First-principles data

With PET-MAD-S 1.6 (machine-learned potential), we obtain for Ta3VAu2 [No. 1] a shear modulus (Hill average) of 56.82 GPa, a Young's modulus (Hill average) of 153.9 GPa, a Poisson's ratio (Hill average) of 0.355, a longitudinal speed of sound in a polycrystal of 3.951 km/s, a transverse speed of sound in a polycrystal of 1.876 km/s and an elastic Debye temperature of 244.7 K.

With SevenNet-0+D3(BJ) (machine-learned potential), we obtain for InAl2P3 [No. 44] (on the lattice of InAl2As3) a shear modulus (Hill average) of 33.94 GPa, a Young's modulus (Hill average) of 81.13 GPa, a Poisson's ratio (Hill average) of 0.195, a longitudinal speed of sound in a polycrystal of 5.503 km/s, a transverse speed of sound in a polycrystal of 3.387 km/s and an elastic Debye temperature of 383.2 K.

With PET-OMat-S (machine-learned potential), we obtain for MnPdNi5 [No. 44] a shear modulus (Hill average) of 90.79 GPa, a Young's modulus (Hill average) of 240.1 GPa, a Poisson's ratio (Hill average) of 0.322, a longitudinal speed of sound in a polycrystal of 6.062 km/s, a transverse speed of sound in a polycrystal of 3.103 km/s and an elastic Debye temperature of 459.3 K.

With PET-OMat-S (machine-learned potential), we obtain for cubic Mg2Ge a shear modulus (Hill average) of 37.05 GPa, a Young's modulus (Hill average) of 89.46 GPa, an elastic constant C11 of 103.9 GPa, an elastic constant C12 of 24.50 GPa, an elastic constant C44 of 35.39 GPa and a Poisson's ratio (Hill average) of 0.207. Measurements on it find a shear modulus of 46.9 GPa (single crystal, isotropic average of measured single-crystal elastic constants), a C11 of 117.9 GPa, a C12 of 23 GPa (sound velocities) and a C44 of 47 GPa (single crystal, 298 K, adiabatic).

With r2SCAN meta-GGA, we obtain for Cs2TeBr6 [No. 225] (on the lattice of Cs2TeI6) a shear modulus (Hill average) of 1.19 GPa, a Young's modulus (Hill average) of 2.74 GPa, an elastic constant C11 of 4.68 GPa, an elastic constant C12 of -0.34 GPa and an elastic constant C44 of 0.68 GPa.

With PET-MAD-S 1.6 (machine-learned potential), we obtain for In2Ga3As2Sb3 [No. 160] a shear modulus (Hill average) of 26.84 GPa, a Young's modulus (Hill average) of 68.29 GPa, an elastic constant C11 of 88.46 GPa, an elastic constant C12 of 30.83 GPa, an elastic constant C13 of 27.41 GPa and an elastic constant C33 of 102.0 GPa.

Calculations on Ba2Ir3Pt [No. 8] with PET-OMat-S (machine-learned potential) yield a shear modulus (Hill average) of 38.92 GPa, a Young's modulus (Hill average) of 104.1 GPa, a highest zone-centre vibration of the computed cell of 146.4 cm⁻¹, an energy relative to the R-3m order of -5.861 meV/atom, a Poisson's ratio (Hill average) of 0.338 and a longitudinal speed of sound in a polycrystal of 3.413 km/s.

Calculations on FeIrZn4 [C2/m] with PET-OMat-S (machine-learned potential) yield a shear modulus (Hill average) of 51.47 GPa, a Young's modulus (Hill average) of 137.1 GPa, a highest zone-centre vibration of the computed cell of 240.7 cm⁻¹, a Poisson's ratio (Hill average) of 0.332, a longitudinal speed of sound in a polycrystal of 4.474 km/s and a transverse speed of sound in a polycrystal of 2.244 km/s.

Calculations on A-type Y2O3 with DFT (PBEsol) yield a shear modulus (Hill average) of 51.42 GPa, a Young's modulus (Hill average) of 138.6 GPa, an elastic constant C11 of 259.2 GPa, an elastic constant C12 of 149.5 GPa and an elastic constant C13 of 101.3 GPa. Measurements on Y2O3 (Ia-3) find a Young's modulus of 175 GPa (298 K). Measurements on Y2O3 (cubic, Ia-3) find a shear modulus of 66.3 GPa.

With MACE-MPA-0 (machine-learned potential), we obtain for Ti4C2AsSe [P-6m2] a shear modulus (Hill average) of 107.9 GPa, a Young's modulus (Hill average) of 266.8 GPa, an elastic constant C11 of 303.1 GPa, an elastic constant C12 of 99.05 GPa, an elastic constant C13 of 108.0 GPa and an elastic constant C33 of 283.4 GPa.

With EAM (force field), we obtain for Fe5Co4Pt [P4/mmm] (remark: doubtful: it relaxed to a cell whose proportions differ from the given one's by over 8%) a shear modulus (Hill average) of 73.66 GPa, a Young's modulus (Hill average) of 197.2 GPa, an elastic constant C11 of 250.1 GPa, an elastic constant C12 of 188.0 GPa, an elastic constant C13 of 180.9 GPa and an elastic constant C33 of 236.8 GPa.

With AM05, we obtain for KBrF6 [No. 166] a shear modulus (Hill average) of 5.86 GPa, a Young's modulus (Hill average) of 15.80 GPa, an elastic constant C11 of 26.85 GPa, an elastic constant C12 of 16.82 GPa and an elastic constant C13 of 8.73 GPa.

With MACE-MPA-0 (machine-learned potential), we obtain for Mg3CdZn3O7 [No. 160] a shear modulus (Hill average) of 39.38 GPa, a Young's modulus (Hill average) of 105.7 GPa, an elastic constant C11 of 176.2 GPa, an elastic constant C12 of 79.43 GPa, an elastic constant C13 of 70.98 GPa and an elastic constant C33 of 212.5 GPa.

With PET-OMAD-S+D3(BJ) (machine-learned potential), we obtain for SbI2 [No. 12] a shear modulus (Hill average) of 9.14 GPa, a Young's modulus (Hill average) of 24.04 GPa and a Poisson's ratio (Hill average) of 0.316.

Calculations on Ba3Bi2N7 [No. 139] with MACE-MPA-0 (machine-learned potential) yield a shear modulus (Hill average) of 25.40 GPa, a Young's modulus (Hill average) of 67.94 GPa, an elastic constant C11 of 114.4 GPa, an elastic constant C12 of 46.78 GPa, an elastic constant C13 of 37.19 GPa and an elastic constant C33 of 159.6 GPa.

With PET-OMat-S+D3(BJ) (machine-learned potential), we obtain for Mg2SnCdSe4 [No. 12] a shear modulus (Hill average) of 33.89 GPa, a Young's modulus (Hill average) of 86.18 GPa, a Poisson's ratio (Hill average) of 0.271, a longitudinal speed of sound in a polycrystal of 4.426 km/s, a transverse speed of sound in a polycrystal of 2.479 km/s and an elastic Debye temperature of 291.4 K.